Compound & Symmetry & Case & Method & Result & lab value \\
\hline
NaPbLaBr$_{6}$ & P3, no. 143 & - & HSE06 hybrid DFT & calculated direct gap E$_{g}$,dir 4.612 eV & - \\
chalcopyrite ZnGeP2 & I-42d & - & vdW-DF2 & calculated direct gap E$_{g}$,dir 0.419 eV & smallest direct gap 2.39 eV (300 K, reflectance spectra) \\
Hf3N4 & Pnma & - & HSE06 hybrid DFT & calculated direct gap E$_{g}$,dir 1.935 eV & Hf3N4 (cubic Th3P4 type, I-43d): band gap 1.8 eV (nearly direct; spectroscopy combined with theory, soft X-ray spectroscopy) \\
Ag$_{2}$HgZrS$_{2}$Te$_{2}$ & C2, no. 5 & - & TPSS & calculated direct gap E$_{g}$,dir 0.525 eV & - \\
alpha-Si3N4 & P31c & +1.8% shear strain between [0001] and [11-20] & HSE06 hybrid DFT & calculated direct gap E$_{g}$,dir 6.200 eV; strain energy per atom 1.450 meV atom⁻¹; shear stress 2.472 GPa & unstrained Si3N4 (P31c): optical gap 5.6 eV (powder, diffuse reflectance edge) \\
C$_{7}$H$_{13}$Cl$_{2}$N & P2$_{1}$2$_{1}$2$_{1}$, no. 19 & at 1 GPa & HISS & calculated direct gap E$_{g}$,dir 7.340 eV & - \\
SiCl3At & Pmn21 & - & DD-r2SCANH & calculated direct gap E$_{g}$,dir 6.701 eV & - \\
Y3ScO6 & R-3 & +4.5% uniaxial strain along [0001] & TPSSh & calculated direct gap E$_{g}$,dir 5.424 eV & - \\